Within DFT-r2SCAN, CsKRuO4 (C2) is found to have a volume per atom of 20.3 Å3/atom.

Within DFT-r2SCAN, BaMg4SiP2 (P4/mmm) is found to have a volume per atom of 23.1 Å3/atom.

Cs2GeI4Br2 (I4/mmm) was studied in r²SCAN+rVV10, where its volume per atom equals 38.9 Å3/atom.

Within DFT-r2SCAN, LiFePt3O8 (R-3m) is found to have a volume per atom of 12.0 Å3/atom.

P2OSF4 (Cmc21) was studied in r²SCAN+D4, where its volume per atom equals 18.0 Å3/atom.

Within r²SCAN+U, Na2MgMn3Cl11 (Cm) is found to have a volume per atom of 23.8 Å3/atom.

WMoS3 (R3m) was studied in r²SCAN+rVV10, where its volume per atom equals 16.6 Å3/atom.

filled skutterudite LaRu4As12 (Im-3) was studied in DFT-r2SCAN, where its volume per atom equals 18.4 Å3/atom.

AlCl2F (Cmc21) was studied in optB86b-vdW, where its volume per atom equals 26.6 Å3/atom.

Ir2MnGe (I4/mmm) was studied in DFT-r2SCAN, where its volume per atom equals 14.0 Å3/atom.

SrMoF4 (I4/mcm) was studied in r²SCAN+U, where its volume per atom equals 15.9 Å3/atom.

When NaFeS2 (I222) is measured, the volume is 22.84 Å³/atom (diffraction). NaFeS2 (I-42d) was studied in DFT-r2SCAN, where its volume per atom equals 22.9 Å3/atom.

Mg4Fe3O7 (R3) was studied in r²SCAN+rVV10, where its volume per atom equals 9.4 Å3/atom.

Within DFT-r2SCAN, Ti5MoSb2 (P-4m2) is found to have a volume per atom of 17.4 Å3/atom.

BaReO3Cl3 (P1) was studied in DFT-r2SCAN, where its volume per atom equals 23.0 Å3/atom.

Within DFT-r2SCAN, LiSrInN2 (P3m1) is found to have a volume per atom of 14.6 Å3/atom.